DFT results

We ran vdW-DF2 on a (101̄0) thin film of AuZnGa (ca. 12 Å thick, in the ordered crystal's own setting, outermost Au sites occupied by Ag) and found that its work function is 4.39 eV. When TaS2 (P63/mmc) is measured, the work function is 5.6 eV. We ran DFT-PBE on a 2D sheet of 3R-TaS₂ (layer count 1) and found that its work function is 6.01 eV.